Compound  Space group  System  Functional  Result  experiment
rhombohedral CdMgSSe  R3m, rhombohedral  -  PET-OMat-S (machine-learned potential)  energy of formation -1.0 eV/atom  -
BaAg2TiSe4  I222  -2% biaxial strain in the (001) plane  DFT (PBEsol)  longest distance from Se to its first shell of neighbours 2.523 Å; strain normal to the (001) plane 2.344 %  -
Co2Ni6Si3Ge  P3m1  at 5 GPa  DFT (PBEsol)  volume 11 Å³/atom  -
rhombohedral As₂Fe₂O₈Sr  R-3, rhombohedral  -  DFT (r2SCAN)  largest spin moment on one atom 3.660 μB  -
monoclinic Ga₂O₈Sc₂Si  C2/m, monoclinic  -  rSCAN  computed band gap 3.6 eV  -
orthorhombic niobium oxide (Nb₂O₅)  Pbam, orthorhombic  +0.75% equibiaxial strain in (001)  DFT (PBE)  lattice constant a 5.782 Å; lattice constant b 12.23 Å; lattice constant c 3.597 Å; density 3.470 g/cm³; mean distance to the nearest neighbour 1.856 Å; shortest distance from Nb to its first shell of neighbours 1.800 Å  unstrained Nb2O5 (phase not stated): density = 4.5 g/cm³
Rb2MgZnF6  P4/mmm  +1.5% biaxial strain in the (001) plane  DFT (PBEsol)  strain normal to the (001) plane -1.124 %  -
chalcopyrite CuGaS₂  -  -  PBEsol+D3(BJ)  energy of formation -0.7 eV/atom  -
orthorhombic magnesium mercury zinc selenide (Mg₃Hg₃Zn₂Se₈)  Cmm2, orthorhombic  constrained to the Cd₃Hg₃Zn₂Se₈ lattice  PET-OMat-S (machine-learned potential)  bulk modulus 38 GPa  -
trigonal In₂PSb  P3m1, trigonal  +1.5% axial strain along [0001] at fixed cross-section  SevenNet-l3i5 (machine-learned potential)  energy relative to the unstrained cell 1.798 meV/atom; uniaxial stress, positive in tension 1.204 GPa  -
monoclinic S₇TaTeW₃  Cm, monoclinic  -  PBE+D3(BJ)  volume 19 Å³/atom  -
hexagonal vanadium rhodium germanide (V₂Rh₃Ge)  P6₃/mmc, hexagonal  -  DFT (PBE)  largest spin moment on one atom 0.000 μB  -
tetragonal rutile O₂Sn  -  +0.5% equibiaxial strain in (001)  DFT (PBE)  computed smallest direct gap 0.594 eV  unstrained O2Sn (P42/mnm): band gap = 3.54 eV
monoclinic gallium aluminum oxide (Ga₃AlO₆)  Cm, monoclinic  +0.8% strain applied along the [010] axis  DFT (PBE)  mean electron mass 0.26 m_e  -
In2PAs  Ima2  -  PET-OMAD-S (machine-learned potential)  longitudinal speed of sound in a polycrystal 4.308 km/s; transverse speed of sound in a polycrystal 2.327 km/s; elastic Debye temperature 258.4 K  -
spinel Al₂CdO₄  Fd-3m, cubic  -  DFT (PBEsol)  energy of formation -2.5 eV/atom  formation enthalpy = -1917 kJ/mol (298 K, Kubaschewski's thermochemical tables)